First-principles data

| Crystal | Space group | System | Theory | Remark | Result | experimental value |
|---|---|---|---|---|---|---|
| HfTa2O4 | I4_1/amd | - | HISS | doubtful | density of states within about 0.4 eV of the Fermi energy 0.229 states/eV per atom | - |
| LiGaCl4 | I-4 | - | vdW-DF | doubtful: it relaxed to a cell whose proportions differ from the given one's by over 8% | volume per atom 28 Å³ per atom | - |
| WS2 | P6_3mc | using the SnS2 cell parameters | rVV10 | - | wavenumber of the lowest-lying optical phonon at the Brillouin zone centre (negative if imaginary) -69.57 cm⁻¹ | - |
| Ba2RuAlO6 | Fm-3m | +3% shear strain between [110] and [001] | hybrid DFT (HSE06) | not the ground state | computed energy band gap 1.9 eV | - |
| Ti2TaGeSi5 | C2 | - | hybrid DFT (HSE06) | - | density of states within about 0.2 eV of the Fermi energy 0.231 states/eV per atom | - |
| orthorhombic BaTiO3 | - | - | HSE06+BSE | - | E_B of the lowest-lying direct exciton 0.411 eV; energy of the first bright exciton 3.774 eV; real part of the complex refractive index at 589 nm with excitonic effects 2.413 | refractive index = 2.395 (orthorhombic, at 589 nm, least principal value) |
| CdTiO3 | R3c | using the MgTiO3 cell parameters | PBEsol+U | - | computed energy band gap 2.9 eV | unstrained CdTiO3 (phase not stated): band gap = 2.8 eV |
| 3R-NbSe2 | R3m | - | optB88-vdW | - | wavenumber of the lowest-lying optical phonon at the Brillouin zone centre (negative if imaginary) 124.6 cm⁻¹ | - |
| Ir2CuZn3 | Cmmm | - | hybrid DFT (HSE06) | without LO-TO splitting | highest Γ-point phonon frequency 255 cm⁻¹ | - |
| LaNi2P2 | I4/mmm | (001) plane strained biaxially by +2% | DFT (r2SCAN) | - | computed energy band gap 0.0 eV | unstrained LaNi2P2 (I4/mmm): band gap = 0 eV (a metal, no gap) |
| Fr2Tl2I3Br | Pm | - | DFT (r2SCAN) | - | formation enthalpy -1.4 eV per atom | - |
| YCuSe2 | R-3m | - | PBEsol+U | - | volume per atom 28 Å³ per atom | - |